DFT results

| formula | space group | case | measured | method | remark | result |
|---|---|---|---|---|---|---|
| wittichenite (Cu₃BiS₃) | - | -3.6% biaxial strain in the (100) plane, other dimensions held | unstrained Cu3BiS3 (P212121): optical gap 1.4 eV (direct forbidden Tauc fit, optical absorption) | HSE06 | - | calculated band gap 1.3 eV |
| Nb₂AlC MAX phase | P6₃/mmc, hexagonal | +1.6% biaxial strain in the (11-20) plane | - | PBEsol | - | density of states within about 0.2 eV of the Fermi level 0.410 states/eV per atom; energy relative to the unstrained cell 8.195 meV/atom; mean in-plane stress, positive in tension 5.629 GPa |
| cubic Mn₃AsC | Pm3̄m, cubic | - | - | PBE | not the ground state | density of states within about 0.2 eV of the Fermi level 0.860 states/eV per atom; spin polarisation near the Fermi level 19.48 %; largest spin moment on one atom 1.032 μB |
| hexagonal TaNbCN | P6̄, hexagonal | -0.75% biaxial strain in the (11-20) plane | - | MACE-MPA-0 (machine-learned potential) | - | energy relative to the unstrained cell 1.553 meV/atom; mean in-plane stress, positive in tension -2.837 GPa |
| W2AuAl5 | P4/mmm | +1.5% biaxial strain in the (001) plane | - | PBE | - | calculated band gap 0.0 eV |
| monoclinic Fe₄CoPt₂Ni | Cm, monoclinic | -2.25% biaxial strain in the (001) plane, other dimensions held | - | PBEsol | - | mean distance to the nearest neighbour 2.460 Å; shortest distance from Co to its first shell of neighbours 2.406 Å; longest distance from Co to its first shell of neighbours 2.587 Å |
| Sb8Te9 | R-3m | +1% uniaxial strain along [11-20] | unstrained Sb8Te9 (R-3m): volume 31.85 Å³/atom (293 K, diffraction) | PBE+D3(BJ) | - | volume 31 Å³ per atom |
| TaNbSe5 | Cm | - | - | MACE-MPA-0 (machine-learned potential) | - | formation energy -0.5 eV per atom |